- Rb3MnF6 (I4/mmm): PBEsol density 3.781 g/cm3, mean nearest-neighbour (NN) spacing 2.181 Å, cell length a 6.174 Å, lattice parameter c 9.801 Å, average of the 6 shortest interatomic distances from the Mn site 1.966 Å
- EuFe₂Co₂Ge₂ (No. 58): PBE+U cell length a 6.810 Å, b lattice parameter 7.828 Å, lattice parameter c 3.987 Å
- Zn7S4Se3 (R3m), -1.2% biaxial strain in the (0001) plane: PBEsol cell volume per atom 20.2 Å3/atom
- Sn₃SSe₅ (No. 156): rev-vdW-DF2 heat of formation -0.36 eV per atom
- In₃PAs₂ (No. 156): PBEsol cell length a 4.255 Å, lattice parameter c 10.43 Å, density 5.333 g/cm3, mean nearest-neighbour (NN) spacing 2.590 Å
- InAlAsP (No. 25): PBE0@PBE computed lowest direct band-gap energy E_dir 2.189 eV
- YScGaN₃ (No. 156): r2SCAN cell volume per atom 11.7 Å3/atom
- Ba2AlTaO6 (P4/mmm), -2% biaxial strain in the (100) plane: PBEsol (remark: doubtful) direction-averaged hole mass mh (harmonic mean) 1.368 m₀
- barium triselenide (No. 113), +1.5% (001) biaxial strain: r2SCAN total energy per atom referenced to zero strain 2.875 meV/atom, average in-plane normal stress (+ tensile, − compressive) 1.089 GPa
- CdHg₂Te₃ (No. 156): Stillinger-Weber (force field) (remark: without LO-TO splitting) maximum zone-center phonon frequency (no LO-TO splitting) 198 cm-1
- Janus SnSSe (P3m1), +1.2% biaxial strain in the (0001) plane: PBEsol+D3(BJ) cell volume per atom 22.7 Å3/atom
- CuAu-I ordered InGaAs2 (P-4m2), +1.6% biaxial strain in the (001) plane: HSE06 computed VBM–CBM gap 0.59 eV; vs experimental value: unstrained Ga0.5In0.5As (alloy, F-43m): band gap = 0.75 eV
- Mg₁₄CuCoO₁₆ (No. 123), (001) plane strained biaxially by -4.5%, remaining dimensions unchanged: PBE (remark: doubtful: a reported test of magnetic order or of stability may not show what is said of it) magnetic moment 0.01 μ_B/atom
- Fe₉PtSn₂ (No. 65): PBEsol magnetic moment 1.75 μ_B/atom
- cubic SrZrO3 (Pm-3m): MACE-MPA-0+D3(BJ) (machine-learned potential) cell volume per atom 14.5 Å3/atom; vs experimental value: SrZrO3 (Pnma): volume = 13.79 Å³/atom (diffraction)
- dysprosium orthogallate (No. 161): PBE density 7.897 g/cm3, mean nearest-neighbour (NN) spacing 2.025 Å, cell length a 5.469 Å, lattice parameter c 13.65 Å, average of the 6 shortest interatomic distances from the Dy site 2.327 Å
- CdZn₅STe₅ (No. 156): TASK computed lowest direct band-gap energy E_dir 1.450 eV
- HfGe₃Si₂N₈ (No. 6): MACE-MPA-0 (machine-learned potential) (remark: without LO-TO splitting) maximum zone-center phonon frequency (no LO-TO splitting) 853 cm-1
- Ta₃VO₁₀ (No. 38), +0.8% (001) biaxial strain: PBEsol total energy per atom referenced to zero strain 1.106 meV/atom, average in-plane normal stress (+ tensile, − compressive) 1.355 GPa
- CrMnP₂ (No. 58): LDA magnetic moment 0.09 μ_B/atom
- MoSeTe (No. 186): MACE-MPA-0+D3(BJ) (machine-learned potential) incompressibility 49 GPa
- PbZnSe2 (P3m1): PBEsol me* 0.35 m₀
- NiAs-type chromium(II) telluride (No. 194): r2SCAN cell volume per atom 23.7 Å3/atom; vs experimental value: volume = 21.31 Å³/atom (diffraction)
- BaCd₂PAs (No. 99), fixed BaCa₂PAs cell: PBE (remark: doubtful) arithmetic mean of the Voigt and Reuss shear moduli 8.08 GPa, Hill Young's modulus EH 19.82 GPa, elastic stiffness constant C11 24.93 GPa, elastic stiffness constant C12 -0.66 GPa, elastic stiffness constant C13 9.39 GPa, elastic stiffness constant C33 25.53 GPa